DFT results

compound & symmetry & functional & result & experiment \\
\hline
monoclinic O$_8$P$_2$Pb$_3$ & - & vdW-DF3-opt2 & average volume per atom 13.9 Å³/atom & volume = 13.91 Å³/atom (298 K, diffraction) \\
Au$_2$HgZr & No. 225 & r²SCAN & theoretical density 14.86 g/cm³; cohesive energy (E$_{coh}$) 3.64 eV/atom; DOS at E$_F$ 0.375 per eV per atom & - \\
AgAlS$_2$ & No. 156 & r2SCAN+rVV10 & theoretical density 4.56 g/cm³; energy above the convex hull of competing phases 53 meV per atom; cohesive energy (E$_{coh}$) 4.11 eV/atom & AgAlS2 (chalcopyrite, I-42d): density = 3.94 g/cm³ \\
diamond NV⁻ (side Si, strain ε = (−1, −1, 0)%, ¹³C abundance 0.56%, ²⁹Si abundance 10%) & - & r2SCAN broken-symmetry total energies & triplet-to-singlet excitation energy 0.16 eV & - \\
GaAs:Zn,S ([Zn] = 10^20.52 cm⁻³, [S] = 10^17.3 cm⁻³) grown at 1000 °C with anion share 0.6 & - & VASP (PBEsol) & decimal logarithm of the hole number density per cubic centimetre 20.52; log₁₀ of the charge carried by compensating defects in e per cm³ 17.01; common logarithm of the solubility per cubic centimeter 20.89; μ − μ$_{sat}$ -0.270 eV & - \\
KCdCl3 & Pnma & r2SCAN+rVV10 & average volume per atom 25.1 Å³/atom & - \\
Pd$_2$SbY$_5$ & No. 140 & r²SCAN & theoretical density 6.28 g/cm³; energy above the convex hull of competing phases 4 meV per atom; cohesive energy (E$_{coh}$) 4.75 eV/atom; DOS at E$_F$ 0.63 per eV per atom & - \\
HfO2: polar orthorhombic HfO2 with 2 H added, in charge state +2, structure 782548 & - & our DFT code (PBEsol) & ΔE vs. initial structure -0.72 eV & - \\